{"formula": "tetragonal Ba₃Tb₂O₅I₂", "sg": "P4₂/mnm", "xc": "r2SCAN+rVV10", "bulk modulus [GPa]": 45}
{"formula": "tetragonal LiBeN", "sg": "P4/nmm", "xc": "r²SCAN", "bulk modulus [GPa]": 133}
{"formula": "B2 ScAg", "sg": "Pm-3m", "xc": "r²SCAN", "bulk modulus [GPa]": 89}
{"formula": "cubic IrPtSi", "sg": "F-43m", "xc": "PBE", "bulk modulus [GPa]": 237}
{"formula": "cubic TbCoH₃", "sg": "Pm-3m", "xc": "PBE", "bulk modulus [GPa]": 127}
{"formula": "Y2ThGeSe3", "sg": "Cc", "xc": "r2SCAN+rVV10", "bulk modulus [GPa]": 75}
{"formula": "trigonal MgAl₂Ge₂", "sg": "P-3m1", "xc": "r²SCAN", "bulk modulus [GPa]": 67}
{"formula": "half-Heusler TiNiSn", "sg": "F-43m", "xc": "r²SCAN", "bulk modulus [GPa]": 137, "measured": "bulk modulus = 124.9 GPa"}
{"formula": "MoBO4", "sg": "I41/amd", "xc": "r²SCAN", "bulk modulus [GPa]": 261}
{"formula": "tetragonal Ti₂CO", "sg": "P4/mmm", "case": "no spin", "xc": "PBE", "bulk modulus [GPa]": 242}
{"formula": "rhombohedral Ba₄Mo₁₃O₁₄N₇", "sg": "R-3m", "xc": "r²SCAN", "bulk modulus [GPa]": 207}
{"formula": "cubic Ag₃O₄", "sg": "Pm-3n", "xc": "PBE", "bulk modulus [GPa]": 124}
{"formula": "triclinic NbKrBr₅", "sg": "P-1", "case": "no spin", "xc": "r2SCAN+rVV10", "bulk modulus [GPa]": 10}
{"formula": "cubic Laves phase GdMg₂", "xc": "r2SCAN+rVV10", "bulk modulus [GPa]": 42}
{"formula": "trigonal RbAl(SO₄)₂", "sg": "P-3", "xc": "r2SCAN+rVV10", "bulk modulus [GPa]": 37}
{"formula": "Sc2Co3Si", "sg": "P63/mmc", "case": "no spin", "xc": "r²SCAN", "bulk modulus [GPa]": 168}
{"formula": "cubic HfPtSb", "sg": "F-43m", "xc": "r²SCAN", "bulk modulus [GPa]": 136}
{"formula": "trigonal Li₂CeN₂", "sg": "P-3m1", "xc": "r²SCAN", "bulk modulus [GPa]": 118}
{"formula": "Na2BeP", "sg": "P4/nmm", "xc": "r²SCAN", "bulk modulus [GPa]": 21}
{"formula": "tetragonal Sc₂OTe₂", "sg": "I4/mmm", "xc": "r2SCAN+rVV10", "bulk modulus [GPa]": 35}
{"formula": "monoclinic Tl₂TeSe₄", "sg": "C2/m", "xc": "r2SCAN+rVV10", "bulk modulus [GPa]": 29}
{"formula": "tetragonal Ba₂ZnN₂", "sg": "I4/mmm", "xc": "r²SCAN", "bulk modulus [GPa]": 58}
{"formula": "Ba2AuSb", "sg": "Fm-3m", "xc": "r2SCAN+rVV10", "bulk modulus [GPa]": 37}
{"formula": "orthorhombic W₃ReB₄", "sg": "Imm2", "case": "no spin", "xc": "r²SCAN", "bulk modulus [GPa]": 363}